YTlBr4 (Cmmm), +1.5% axial strain in the [001] direction / DFT (LDA) / volume 35.4 Å^3/atom
TaSiC2 (R3m) / AM05 / E_f 0.12 eV per atom
Heusler MnRu2Ge / DFT-PBEsol (remark: not the ground state) / volume 13.0 Å^3/atom
Cd3S2Se (C2) / HSE06@PBE / computed VBM–CBM gap 1.24 eV
BaCaGa4 (Pmmm) / DFT-PBEsol / density of electronic states g(E) within roughly 0.2 eV on either side of the Fermi level 0.491 states/eV per atom
Heusler Ni2MnIn / DFT-r2SCAN (remark: without LO-TO splitting) / highest optical phonon frequency at Γ 227 cm⁻¹
Li4MoFe3P4 (Amm2), -3% biaxial strain in the (100) plane, other dimensions held / DFT-PBE (remark: doubtful) / ΔE vs. the undeformed cell 15.54 meV per atom
SiP, sheet / DFT-PBEsol / average nearest-neighbour interatomic distance 2.263 angstrom / vertical height h between the lowest and highest atoms 4.731 angstrom / a-axis length 3.538 angstrom / length of lattice vector b 20.25 angstrom / average distance from the Si site to its 4 nearest neighbors 2.289 angstrom
TiVGe2Si2 (F222), +2.25% shear, axes [001] and [100] / DFT-PBEsol / average nearest-neighbour interatomic distance 2.530 angstrom / smallest first-neighbour distance of silicon 2.520 angstrom / first-shell Si bond distance (max.) 2.765 angstrom
BaSrHfZrO6 (P2/m), at 8 GPa / DFT-PBE / volume 13.9 Å^3/atom
Ge2CO6 (C2) / MACE-MPA-0+D3(BJ) (machine-learned potential) / lowest q = 0 optical phonon frequency ν_opt (minus sign if imaginary) 118.6 cm⁻¹
InGaAl4As6 (C222), biaxial ε∥ = +1.2%, (001) plane / DFT-PBEsol / reciprocal of the direction-averaged inverse hole effective mass 0.167 m0 / ΔE vs. the undeformed cell 2.007 meV per atom / mean in-plane normal stress in the tension-positive convention 1.158 GPa
wurtzite MgO, biaxial ε∥ = -1.5%, (11-20) plane / vdW-DF / volume 12.4 Å^3/atom; vs observed: unstrained MgO (Fm-3m): volume = 9.44 Å³/atom (diffraction)
KCa4AsO3 (P-6m2), biaxial ε∥ = -3%, (10-10) plane / HSE06@PBE / computed minimum direct energy gap 2.274 eV
1T-TiS2, +2% (0001) biaxial strain, out-of-plane dimension fixed / GFN1-xTB (tight binding) (remark: doubtful: it relaxed to a cell whose proportions differ from the given one's by over 8%) / ΔE vs. the undeformed cell 5.885 meV per atom / mean in-plane normal stress in the tension-positive convention 2.586 GPa
Hf8C3N3 (C2/m), C2/m-ordered, unlike-pair fraction 33% / DFT-PBEsol / volume 13.4 Å^3/atom